Calculated properties

DFT (PBE) run on (110)-oriented ZB gallium arsenide surface, film thickness 12.2 Å finished: conduction band minimum below the vacuum level = 4.04 eV [experiment: electron affinity = 4.07 eV (single crystal, (110) face, photoelectric threshold minus gap)]
hybrid DFT (HSE06) run on Al₄PAs₂Sb (R3m, No. 160), silicon replacing antimony, on 1 of 4 sublattice sites (remark: doubtful) finished: total spin moment m_s of the cell = 0.000 Bohr magnetons, largest local magnetic moment (spin contribution) = 0.000 Bohr magnetons
DFT (PBEsol) run on ScInSi₂O₇ (C2, No. 5) finished: conduction-band effective mass = 0.52 mₑ
DFT (PBEsol) run on PbCdTe2 (R-3m), (11-20) surface, 8.8 Å film finished: mean nearest-neighbour (NN) spacing = 2.863 Å, distance between the top and bottom atomic planes of the slab = 7.418 Å, minimum atomic pair distance r_min = 2.793 Å
DFT (PBEsol) run on MgS (P63mc) (remark: doubtful: it includes the strain energy of another functional's geometry) finished: E_form = -1.42 eV per atom [experiment: MgS (Fm-3m): formation enthalpy = -84.39 kcal/mol, or -1.83 eV/atom (298 K)]
WC run on PtBi2 (P31m), Ge substituting for Bi (site 2 of 3), 1 in 18 finished: N(E) within ~0.4 eV of E_F = 0.415 states/eV per atom
DFT (PBEsol) run on SiGe₅N₈ (Pm, No. 6), neutral nitrogen monovacancy (site 2 of 8), pure-element reservoirs, 28-atom supercell (remark: doubtful) finished: formation energy = 2.57 eV
GLLB-SC run on SnGeSSe (P2₁/m, No. 11) finished: conduction-band effective mass = 0.23 mₑ
DFT (r2SCAN) run on (010)-oriented CoV₂Se₄ surface (C2/m, No. 12), film thickness 6.7 Å finished: WF = 4.96 eV
DFT (r2SCAN) run on InGa₂Al₃As₅P (Cm, No. 8) finished: directionally averaged hole effective mass (harmonic mean) = 0.258 mₑ, mixing enthalpy with respect to Cm InGa₂Al₃As₆ and Cm InGa₂Al₃P₆ = 1.727 meV atom⁻¹
PBE+D3(BJ) run on BiSb₃Se₂Te₄ (P1, No. 1), neutral bismuth-on-antimony antisite defect (site 2 of 3), cell size N_atoms = 30 (remark: doubtful: the k-points may have missed a band edge, or a crossing of bands) finished: calculated energy separation between the highest filled and lowest empty states = 0.171 eV
DFT (r2SCAN) run on (010)-oriented YIn₂GaN₄ surface (Cm, No. 8), film thickness 8.9 Å finished: conduction band minimum below the vacuum level = 3.57 eV
PBE+D3(BJ) run on beta-V2O5 (P21/m) finished: length of lattice vector a = 6.308 Å, unit-cell parameter b = 3.559 Å, lattice constant c = 7.225 Å, density ρ = 3.724 g/cm³, mean nearest-neighbour (NN) spacing = 1.705 Å, conventional-cell β = 90.09 degrees [experiment: a = 7.102, b = 3.567, c = 6.274 Å (powder X-ray diffraction, on the paper's own axes); V2O5 (α, Pmmn): density = 3.4 g/cm³]
DFT (PBE) run on (112̄0)-oriented HgZnSSe surface (R3m, No. 160), film thickness 8.3 Å finished: E_vac − E_VBM = 5.76 eV
DFT (PBE) run on rock-salt PbTe (Fm-3m) finished: polycrystalline longitudinal elastic wave velocity v_l = 2.998 km/s, aggregate shear-wave velocity V_S = 1.752 km/s, θ_D^el = 176.1 K [experiment: longitudinal speed of sound = 2900 m/s (NaCl type), transverse speed of sound = 1610 m/s, or 1.61 km/s (300 K, ultrasonic pulse-echo), Debye temperature = 135.2 K (rocksalt, overall value, powder X-ray diffraction)]
PBEsol+D3(BJ) run on GaAl₂As₃ (P3m1, No. 156), silicon replacing gallium (site 2 of 2), on 1 of 8 sublattice sites finished: calculated largest eigenvalue gap in the neighborhood of the Fermi level = 0.549 eV, calculated energy separation between the highest filled and lowest empty states = 0.000 eV